Calculated properties

- Hf-Cu-Zn compound HfCu2Zn in No. 123: PBEsol V/N 14 Å3/atom
- CSe2 in No. 136: optB88-vdW V/N 30 Å3/atom
- V10Si6C in P-31m: PET-MAD-S 1.6 (machine-learned potential) V/N 12 Å3/atom
- epsilon-InSe in P-6m2: rVV10 V/N 31 Å3/atom
- C12H12S4 in No. 14, at p = 2 GPa: r²SCAN+D3(BJ) V/N 9 Å3/atom; vs experiment: C12H12S4 (P21/c) at ambient pressure: volume 10.66 Å³/atom (296 K, diffraction)
- CO2 in P42/mnm: HSE06+D3 (remark: doubtful: two programs disagree under rVV10) V/N 15 Å3/atom; vs experiment: CO2 (Pa-3): volume 14.82 Å³/atom (150 K, diffraction)
- sodium uranium oxide (NaUO4) in No. 166, (0001) plane strained biaxially by +3.6%: rVV10+SOC V/N 14 Å3/atom; vs experiment: unstrained NaUO4 (R-3m): volume 13.28 Å³/atom (diffraction)
- zirconium molybdenum chromium carbide (Zr2Mo2CrC5) in No. 160, ε_[0001] = +2%, uniaxial: r²SCAN V/N 11 Å3/atom
- Li2BaSiO4 in I-42m, +2% biaxial strain in the (100) plane: r²SCAN+rVV10 V/N 12 Å3/atom; vs experiment: unstrained Li2BaSiO4 (P63cm): volume 12.55 Å³/atom (298 K, diffraction)
- molybdenum fluoride (MoF6) in No. 162, at p = 1 GPa: PET-MAD-S 1.6+D3(BJ) (machine-learned potential) V/N 13 Å3/atom; vs experiment: MoF6 (Pnma) at ambient pressure: volume 14.21 Å³/atom (diffraction)
- Ba2UP2O10 in No. 12, (100) plane strained biaxially by +0.75%: PBEsol V/N 16 Å3/atom; vs experiment: unstrained Ba2UP2O10 (C2/m): volume 15.35 Å³/atom (293 K, diffraction)
- V-Re compound VRe2 in No. 227: PBEsol V/N 15 Å3/atom
- Nb-Fe compound NbFe2 in No. 227: LDA (remark: doubtful) V/N 12 Å3/atom
- Nb-Au-Mg compound NbAuMg in No. 194: r²SCAN V/N 18 Å3/atom
- Sc5PSe4 in No. 87, at p = 4 GPa: SG4 V/N 19 Å3/atom
- Ta-Nb-W compound TaNb4W5 in No. 123: HSE06 V/N 17 Å3/atom
- iridium bismuth oxide (IrBiO4) in No. 15: MACE-MPA-0 (machine-learned potential) V/N 13 Å3/atom
- Ti3Ru2Al in P4/mmm: PET-OMat-S (machine-learned potential) V/N 15 Å3/atom
- ruthenium germanide (RuGe2) in No. 123: r²SCAN V/N 16 Å3/atom
- C7H7ClO4 in P-1, at 1 GPa: r²SCAN+D3(BJ) V/N 9 Å3/atom; vs experiment: C7H7ClO4 (P-1) at ambient pressure: volume 10.36 Å³/atom (120 K, diffraction)
- iridium boride (Ir3B2) in No. 74, ε_[001] = -1%, uniaxial: MACE-MPA-0 (machine-learned potential) V/N 12 Å3/atom
- V2CSb in No. 194, (0001) plane strained biaxially by +4.5%: HSE06 V/N 14 Å3/atom
- LiNCO in No. 160: HSE06 V/N 11 Å3/atom
- AlSF in No. 2: PET-MAD-S 1.6+D3(BJ) (machine-learned potential) V/N 17 Å3/atom
- nickel tin antimonide (Ni4Sn3Sb) in No. 12: r²SCAN V/N 17 Å3/atom
- chalcopyrite AgInS2, ε_[110] = -1%, uniaxial: r²SCAN V/N 25 Å3/atom; vs experiment: unstrained AgInS2 (I-42d): volume 24.16 Å³/atom (diffraction)
- Mn-Co-In compound MnCoIn in No. 107: MACE-MPA-0 (machine-learned potential) V/N 15 Å3/atom
- barium hafnium iron oxide (Ba2HfFeO6) in No. 225: r²SCAN (remark: doubtful) V/N 13 Å3/atom
- Ce-Pt-Al compound CePt2Al3 in No. 191: SevenNet-0 (machine-learned potential) V/N 18 Å3/atom
- Ta-W-Nb compound Ta3W2Nb3 in No. 44, at p = 4 GPa: r²SCAN V/N 17 Å3/atom
- CdHg5SSe5 in No. 156: CAM-B3LYP V/N 29 Å3/atom
- V-Fe-Cu compound VFeCu4 in No. 65: r²SCAN (remark: doubtful) V/N 12 Å3/atom